## CaMgN in C2/m
r²SCAN results
volume: 19 Å³ per atom

## Be3P2 (beryllium phosphide) in I-42d
r2SCAN+rVV10 results
volume: 13 Å³ per atom

## BaCu in P63/mmc
r2SCAN+rVV10 results
volume: 35 Å³ per atom

## Ca2TaNbO4F2 in Pm
r²SCAN results
volume: 13 Å³ per atom

## Al2(CN2)3 in R-3c
HSE06 results
volume: 11 Å³ per atom

## Li3Be3As2P in P4/nmm
r²SCAN results
volume: 14 Å³ per atom

## AcCrO3 in Pm-3m
PBEsol results
volume: 12 Å³ per atom

## IrTe2 in C2/m
vdW-DF-cx results
volume: 24 Å³ per atom
expt.: IrTe2 (C2): volume 23.77 Å³/atom (100 K, diffraction)

## Rb2ThSe3 in C2/m
r2SCAN+rVV10 results
volume: 34 Å³ per atom

## HgTiMoO6 in Pbcn
r2SCANh results
volume: 12 Å³ per atom

## BePd2S3 in I-4m2
r²SCAN results
volume: 17 Å³ per atom

## CdBi3 in Im-3m
r2SCAN+rVV10 results
volume: 31 Å³ per atom